Simulation summary

Experiment gives HgTe (zinc blende, F-43m) a highest zone-centre phonon of 116 cm⁻¹ (film, 1.5 K, resonant Raman scattering).
Q: What does GGA-PBEsol give for cinnabar-type mercury(II) telluride (-1% biaxial strain in the (11-20) plane) (remark: without LO-TO splitting)?
A: The highest phonon wavenumber at q = 0 (without LO–TO splitting) is 167 cm⁻¹.

Q: What does r2SCAN0 give for ordered Sc0.25Ga0.25Al0.5N (space group P3m1, #156) (-1% uniaxial strain along [0001])?
A: The calculated electronic band gap is 5.13 eV.

Q: What does HSE06 hybrid DFT give for ScTiB4 (space group P6/mmm) (1 + 1 superlattice)?
A: The calculated electronic band gap is 0.00 eV.

Task: estimate the GAM result for Al2VHf (space group P4/mmm, #123).
Answer: average volume per atom 16.3 Å³ per atom

Task: estimate the r2SCAN+SOC result for ordered Ta0.5Nb0.5Pd (space group P4/mmm, #123).
Answer: E_f -0.29 eV/atom

Task: estimate the r2SCAN meta-GGA result for W2Ti2Ge3Si5 (space group P4mm).
Answer: near-Fermi-level density of states (DOS, window half-width ≈ 0.4 eV) 0.322 states/eV per atom

Task: estimate the r2SCAN meta-GGA result for ordered ZnSe0.8Te0.2 (space group I-4m2, #119) (-2% biaxial strain in the (100) plane).
Answer: min. optical phonon freq. at Γ (imag. as negative) 47.53 cm⁻¹

Q: What does GGA-PBEsol give for In3CuAs2Se2 (space group P-4m2, #115)?
A: The min. optical phonon freq. at Γ (imag. as negative) is 41.28 cm⁻¹, the lattice thermal conductivity at 300 K, averaged over x, y and z is 8.297 W/(m·K), the lattice thermal conductivity κ⊥ (normal to c) at 300 K is 8.933 W/(m·K), the c-axis lattice thermal conductivity at 300 K is 7.026 W/(m·K) and the orientation-averaged phonon thermal conductivity at 300 K for isotopically pure material is 8.337 W/(m·K).